With PBE, we obtain for CsCl-type TlBr [Pm-3m] a calculated VBM–CBM gap of 2.0 eV. When it is measured, the band gap is 2.68 eV.